Te2Se [P63mc] (at 3 GPa) was studied in BEEF-vdW, where its atomic volume equals 29.3 Å3/atom. TaZr2Mo5 [I4/mmm] was studied in PBEsol, where its bulk modulus B equals 202 GPa. SrIr3B2 [P6/mmm] was studied in SG4, where its bulk modulus B equals 242 GPa. Ag3BiTe4 [C2/m] was studied in MACE-MPA-0 (machine-learned potential), where its atomic volume equals 28.3 Å3/atom. Within PBEsol, Ca2BN2Br [R-3m] is found to have an atomic volume of 18.1 Å3/atom. CaRh2TlPb [I4mm] (at 5 GPa) was studied in HSE12s, where its density of states N(E) averaged over approximately EF ± 0.2 eV equals 0.339 states/eV per atom. LuNbO4 [P2/c] was studied in MACE-MPA-0+D3(BJ) (machine-learned potential), where its atomic volume equals 11.8 Å3/atom. Within PET-OMat-S (machine-learned potential), NaGeSb [P6_3mc] (ε_biax = -1% in the (0001) plane) is found to have an atomic volume of 28.2 Å3/atom. NiFe [C2/m] was studied in PBEsol, where its net magnetic moment μ equals 1.57 μB/atom. When Fe0.5Ni0.5 (alloy, Fm-3m) is measured, the saturation moment per atom is 1.69 μB (experimental value quoted from Swartzendruber et al.). Within r²SCAN+rVV10, MgSn3O4 [I4mm] is found to have a cell length a of 5.371 Å, a cell length c of 9.312 Å, a ρ of 5.495 g/cm^3, a mean NN distance of 2.072 Å and a mean separation ⟨d⟩ between tin and its 4 closest neighbors of 2.199 Å. ScSb3Se4Te2 [Cm] was studied in rVV10 (remark: doubtful), where its harmonic mean of the directional hole effective masses equals 0.427 mₑ. Within r²SCAN+SOC, CsKRbIrH6 [F-43m] is found to have an atomic volume of 16.7 Å3/atom.